DFT results

crystal  space group  case  method  remark  result  experiment
monoclinic La2Rh2In3  C2/m  -  r2SCAN meta-GGA  -  a-axis lattice constant 10.31 angstrom; b-axis length 4.506 angstrom; cell length c 7.671 angstrom; cell angle beta (conventional cell) 112.9 deg  -
hexagonal zinc metatitanate  -  Co_Zn, 1 of 8 replaced  r2SCAN meta-GGA  -  a-axis lattice constant 5.080 angstrom; cell length c 13.88 angstrom; mean distance between the dopant and its 6 nearest neighbours 2.108 angstrom; relative change in mean atomic volume -0.137 %  -
trigonal TiPt2S5Se  P3m1  I_Se, 1 of 4 replaced  r²SCAN+D3(BJ)  -  a-axis lattice constant 3.534 angstrom; cell length c 16.46 angstrom; mean distance between the dopant and its 3 nearest neighbours 2.825 angstrom; relative change in mean atomic volume 1.861 %  -
Nb5Cu4Si4  I4/m  Ge substituting for Si, 1 in 12  r2SCAN meta-GGA  -  a-axis lattice constant 10.19 angstrom; cell length c 3.599 angstrom; mean distance between the dopant and its 9 nearest neighbours 2.589 angstrom; relative change in mean atomic volume 0.404 %  -
tetragonal Au12CuIn3  P4/mmm  -  r2SCAN meta-GGA  -  a-axis lattice constant 4.166 angstrom; cell length c 16.44 angstrom  -
orthorhombic CrNiGe  Cmcm  -  DFT (PBEsol)  -  a-axis lattice constant 4.077 angstrom; b-axis length 6.981 angstrom; cell length c 5.130 angstrom  -
orthorhombic Sr5BiAs2  Fmmm  Zn_As, 1 of 8 replaced  r2SCAN meta-GGA  -  a-axis lattice constant 11.99 angstrom; b-axis length 12.38 angstrom; cell length c 14.87 angstrom; relative change in mean atomic volume 0.167 %  -
KAsS3  P1  Cl substituting for S (2-fold site), 1 in 18  HSE06 hybrid DFT  -  a-axis lattice constant 4.631 angstrom; b-axis length 8.112 angstrom; cell length c 7.941 angstrom; avg. dopant–NN distance 2.287 angstrom; relative change in mean atomic volume 3.917 %  -
orthorhombic Rh3Co4  Imm2  -  DFT (PBEsol)  -  a-axis lattice constant 2.592 angstrom; b-axis length 3.563 angstrom; cell length c 18.03 angstrom; density 10.86 g cm⁻³; average distance from each atom to its closest neighbor 2.478 angstrom; average distance between Rh and its 12 nearest neighbours 2.587 angstrom  -
Ge13Si3  Cm  Mn substituting for Si (site 2 of 3), 1 in 12  DFT (PBEsol)  -  a-axis lattice constant 6.900 angstrom; b-axis length 3.983 angstrom; cell length c 25.98 angstrom; mean distance between the dopant and its 4 nearest neighbours 2.398 angstrom; relative change in mean atomic volume 0.100 %  -
monoclinic CuBi3O6  P2/m  -  HSE06 hybrid DFT  -  a-axis lattice constant 4.007 angstrom; b-axis length 5.546 angstrom; cell length c 6.739 angstrom; density 8.921 g cm⁻³; average distance from each atom to its closest neighbor 2.050 angstrom; cell angle beta (conventional cell) 102.1 deg  -
PuAl3  R-3m  In substituting for Al (site 1 of 2), 11.1% In  DFT (PBEsol)  not the ground state  a-axis lattice constant 6.112 angstrom; cell length c 21.45 angstrom; mean distance between the dopant and its 12 nearest neighbours 3.026 angstrom; relative change in mean atomic volume 3.360 %  -
rhombohedral Mg3ZnGe2O8  R-3m  Si_Ge, 1 of 4 replaced  r2SCAN meta-GGA  -  a-axis lattice constant 5.833 angstrom; cell length c 14.15 angstrom; mean distance between the dopant and its 4 nearest neighbours 1.672 angstrom; relative change in mean atomic volume -1.672 %  -
GaAs  -  Br replacing As, on 1 of 27 sublattice sites  r2SCAN meta-GGA  -  a-axis lattice constant 5.709 angstrom; mean distance between the dopant and its 4 nearest neighbours 2.778 angstrom; relative change in mean atomic volume 2.253 %  -
CsCl-type VRu  -  -  r2SCAN meta-GGA  doubtful: a missing or small moment may come from starting with too little spin, or none  a-axis lattice constant 2.986 angstrom; density 9.479 g cm⁻³; average distance from each atom to its closest neighbor 2.586 angstrom; average distance between Ru and its 8 nearest neighbours 2.586 angstrom  a = 2.99 Å (diffraction)
A15 Mo3Pt  Pm-3n  Pd substituting for Mo, 8.33% Pd  r2SCAN meta-GGA  -  a-axis lattice constant 4.982 angstrom; mean distance between the dopant and its 14 nearest neighbours 2.888 angstrom; relative change in mean atomic volume -0.117 %  -
monoclinic ZrPt4S5Se5  Cm  Bi_Se (site 2 of 5), dopant: Bi, 10%  r²SCAN+D3(BJ)  -  a-axis lattice constant 31.15 angstrom; b-axis length 3.678 angstrom; cell length c 5.448 angstrom; mean distance between the dopant and its 3 nearest neighbours 2.739 angstrom; relative change in mean atomic volume -1.379 %  -
monoclinic CaRuZn  C2/m  La_Ca, 1 of 12 replaced  r2SCAN meta-GGA  -  a-axis lattice constant 9.260 angstrom; b-axis length 5.462 angstrom; cell length c 5.176 angstrom; mean distance between the dopant and its 16 nearest neighbours 3.202 angstrom; relative change in mean atomic volume 0.671 %  -
monoclinic SrBi2O4  C2/m  K_Sr, 1 of 4 replaced  r²SCAN+D3(BJ)  -  a-axis lattice constant 19.14 angstrom; b-axis length 4.331 angstrom; cell length c 5.915 angstrom; mean distance between the dopant and its 7 nearest neighbours 2.807 angstrom; relative change in mean atomic volume -2.522 %  -
orthorhombic Pd13Au3  Amm2  Zn_Pd (site 1 of 7), 1 of 26 replaced  DFT (PBEsol)  -  a-axis lattice constant 7.754 angstrom; b-axis length 7.856 angstrom; cell length c 7.859 angstrom; mean distance between the dopant and its 12 nearest neighbours 2.732 angstrom; relative change in mean atomic volume -0.314 %  -
tetragonal Mg2Pd9In  P4/mmm  -  r2SCAN meta-GGA  -  a-axis lattice constant 3.978 angstrom; cell length c 11.73 angstrom  -
monoclinic Hf3SnSe8  P2/m  -  HSE06+D3  -  a-axis lattice constant 6.379 angstrom; b-axis length 7.537 angstrom; cell length c 6.512 angstrom; density 6.821 g cm⁻³; average distance from each atom to its closest neighbor 2.668 angstrom; cell angle beta (conventional cell) 90.00 deg  -
monoclinic Ta3Nb8  C2/m  -  r2SCAN meta-GGA  -  a-axis lattice constant 13.58 angstrom; b-axis length 4.671 angstrom; cell length c 7.216 angstrom; cell angle beta (conventional cell) 120.0 deg  -
fergusonite LaNbO4  C2/c  Au substituting for Nb, 1 in 4  DFT (PBEsol)  doubtful: the cells may differ in a second way, such as a distortion that only some of them made, so their differences needn't come from the stated change  a-axis lattice constant 7.131 angstrom; b-axis length 11.26 angstrom; cell length c 5.129 angstrom; relative change in mean atomic volume -1.803 %  -
trigonal CaZn7O8  P3m1  -  r2SCAN meta-GGA  -  a-axis lattice constant 6.620 angstrom; cell length c 5.261 angstrom  -
monoclinic Cu2CdSiSSe3  Cm  -  r2SCAN meta-GGA  -  a-axis lattice constant 8.003 angstrom; b-axis length 8.029 angstrom; cell length c 6.657 angstrom; density 5.171 g cm⁻³; average distance from each atom to its closest neighbor 2.293 angstrom; average distance between Si and its 4 nearest neighbours 2.264 angstrom  -
Sc3As2  Pnma  Zn substituting for As (7-fold site), 1 in 16  r2SCAN meta-GGA  -  a-axis lattice constant 7.141 angstrom; b-axis length 3.883 angstrom; cell length c 14.79 angstrom; mean distance between the dopant and its 7 nearest neighbours 2.788 angstrom; relative change in mean atomic volume 0.257 %  -
tetragonal Co2AgAl3  P4/mmm  -  r2SCAN meta-GGA  -  a-axis lattice constant 2.806 angstrom; cell length c 9.848 angstrom; density 6.566 g cm⁻³; average distance from each atom to its closest neighbor 2.498 angstrom; average distance between Co and its 8 nearest neighbours 2.447 angstrom  -
trigonal V2Mo7  P-3m1  -  r2SCAN meta-GGA  -  a-axis lattice constant 4.394 angstrom; cell length c 8.118 angstrom  -
ZnWO4  P2/c  Ga substituting for W, 25% Ga  r2SCAN meta-GGA  -  a-axis lattice constant 4.604 angstrom; b-axis length 5.721 angstrom; cell length c 4.976 angstrom; mean distance between the dopant and its 6 nearest neighbours 1.978 angstrom; relative change in mean atomic volume -0.328 %  -
In7GaAs8  P2  Si substituting for As (site 4 of 4), 1 in 16  DFT (PBEsol)  -  a-axis lattice constant 8.529 angstrom; b-axis length 6.027 angstrom; cell length c 9.567 angstrom; mean distance between the dopant and its 4 nearest neighbours 2.532 angstrom; relative change in mean atomic volume -0.320 %  -
tetragonal Pt4Ni  I4/m  -  r2SCAN meta-GGA  -  a-axis lattice constant 6.122 angstrom; cell length c 3.888 angstrom; density 19.12 g cm⁻³; average distance from each atom to its closest neighbor 2.708 angstrom; average distance between Ni and its 12 nearest neighbours 2.734 angstrom  -